DFT results

| crystal | space group | lab value | functional | remark | mean atomic volume [A^3/atom] |
|---|---|---|---|---|---|
| LiNCO | Cm | - | DFT (PBE) | - | 11 |
| InAl2SbAs2 | Imm2 | - | r2SCAN meta-GGA | - | 27 |
| PtS2 | #164 | volume 18.26 Å³/atom (diffraction) | PET-MAD-S 1.6+D3(BJ) (machine-learned potential) | doubtful: it relaxed to a cell whose proportions differ from the given one's by over 8% | 19 |
| Co4NiPt2Cu5 | #25 | - | PET-OMat-S (machine-learned potential) | - | 12 |
| BaSr3Mg2P3Cl3 | #8 | - | DFT (PBEsol) | - | 29 |
| Mn2V2O7 | #12 | volume 12.85 Å³/atom (diffraction) | DFT-LDA | - | 12 |
| ordered Cd0.25Mg0.75S0.5Se0.5 | #35 | - | PET-OMat-S (machine-learned potential) | - | 26 |
| 3C-GaP | - | volume 20.24 Å³/atom (diffraction) | DFT (PBE) | - | 21 |
| Al3P2As | P3m1 | - | MACE-MPA-0 (machine-learned potential) | - | 21 |
| KNa5Sb2 | P3m1 | - | PET-OMAD-S (machine-learned potential) | - | 31 |
| ordered TlSe0.25S0.75 | #42 | - | DFT (PBEsol) | - | 26 |
| ordered In0.5Al0.5P0.5Sb0.5 | #160 | - | SevenNet-l3i5 (machine-learned potential) | - | 28 |